First-principles data

Compound, Symmetry, Case, Theory, Remark, Result, expt.
Mn2FeGa, P4/mmm, -, HSE06, -, DOS near E_F (about ±0.4 eV) 0.421 states/eV per atom; spin polarisation of the electronic states near the Fermi level -36.98 %; largest on-site spin moment 3.559 Bohr magnetons, -
Y2CS, R3m, -, PET-OMat-S+D3(BJ) (machine-learned potential), -, stiffness matrix element C44 52.34 GPa; VRH Poisson's ratio 0.247; longitudinal sound velocity v_l (polycrystalline) 6.258 km s⁻¹; polycrystalline transverse sound velocity 3.626 km s⁻¹; Debye temperature (elastic) 452.1 K, -
HfTiFe4Al2, P4/nmm, (2+2) SL, r2SCAN, -, DOS near E_F (about ±0.4 eV) 0.799 states/eV per atom; spin polarisation of the electronic states near the Fermi level -76.05 %; largest on-site spin moment 0.968 Bohr magnetons, -
Lu3AlO, Pm-3m, -, MS2, doubtful: it includes the strain energy of another functional's geometry, formation energy from the elements -1.35 eV atom⁻¹, -
Sr4CdInSi2, Pmm2, (1+1) SL, PBEsol, -, reflectance (589 nm) 43.49 %; refractive index n (λ = 589 nm) 2.629; optical extinction coefficient at a wavelength of 589 nm 2.333; refractive index n (λ = 193 nm) 0.950; optical extinction coefficient at a wavelength of 193 nm 1.625, -
Sr2HgSn, P4/mmm, -, HSE06, doubtful: it includes the strain energy of another functional's geometry, formation energy from the elements -0.63 eV atom⁻¹, -
Ta5VPd2, P-4m2, -, r2SCAN, -, formation energy from the elements -0.15 eV atom⁻¹, -
Cr4In, I4/m, -, PBEsol+DMFT, not the ground state, calculated E_gap 0.00 eV, -
Ba2Cd, I4/mmm, -, PBEsol, -, atomic volume 43.6 Å³ per atom, volume = 46.23 Å³/atom (diffraction)
Ti3Ge, Cmcm, -, PBEsol, -, reflectance (589 nm) 55.43 %; refractive index n (λ = 589 nm) 3.190; optical extinction coefficient at a wavelength of 589 nm 3.328; refractive index n (λ = 193 nm) 1.598; optical extinction coefficient at a wavelength of 193 nm 2.697, -
Ir4Co3Ni3, P4/mmm, (1+1) SL, PBEsol+DMFT, -, largest screened d-shell local moment in the paramagnetic phase 0.697 Bohr magnetons; largest instantaneous d-electron local moment 1.622 Bohr magnetons; quasiparticle mass renormalization 1.630, -
TaW3, Fm-3m, -, OFR2, -, DOS near E_F (about ±0.4 eV) 0.410 states/eV per atom, -
Pt2Rh2CuAl3, Pmmm, (3+3) SL, PBEsol, -, formation energy from the elements -0.82 eV atom⁻¹, -
CsAuHgTeSe, Pmma, (2+2) SL, HSE06, -, calculated E_gap 1.88 eV, -
In8BiSb, P-3m1, (1+1) SL, PBEsol, "doubtful: differences from other cells or methods may come from unequal k-meshes, smearings or other settings", atomic volume 26.6 Å³ per atom, -
Ca2GeSiN4, I-4, -, BLYP, -, average electron effective mass 0.37 m_0, -
Mg3ZnSe2Te2, Pmm2, -, mTASK, -, calculated E_gap 3.54 eV, -
YNiPtB2C, Cmmm, 2 + 2 superlattice, HSE06, -, atomic volume 11.7 Å³ per atom, -
MoWPt4, Pmmm, (1+1) SL, PBEsol, -, calculated E_gap 0.00 eV, -
HfNbMn2, P4/mmm, -, OFR2, -, DOS near E_F (about ±0.4 eV) 0.816 states/eV per atom; spin polarisation of the electronic states near the Fermi level -30.99 %; largest on-site spin moment 0.390 Bohr magnetons, -
Ta2Nb2Mn3Fe, Pmm2, (2+2) SL, SCAN+rVV10, -, DOS near E_F (about ±0.4 eV) 0.471 states/eV per atom; spin polarisation of the electronic states near the Fermi level 36.76 %; largest on-site spin moment 1.491 Bohr magnetons, -
TaTe2, P-6m2, -, r2SCAN+D3(BJ), -, atomic volume 27.0 Å³ per atom, TaTe2 (C2/m): volume = 26.32 Å³/atom (diffraction)
MnSnNi6, P4/mmm, (2+2) SL, MACE-MPA-0 (machine-learned potential), -, atomic volume 12.1 Å³ per atom, -
GaVO4, I-4, -, MS0, -, absorption edge at α = 10 μm⁻¹ 4.234 eV; reflectance (589 nm) 8.141 %; refractive index n (λ = 589 nm) 1.798; optical extinction coefficient at a wavelength of 589 nm 0.000; refractive index n (λ = 193 nm) 1.091; optical extinction coefficient at a wavelength of 193 nm 1.608, -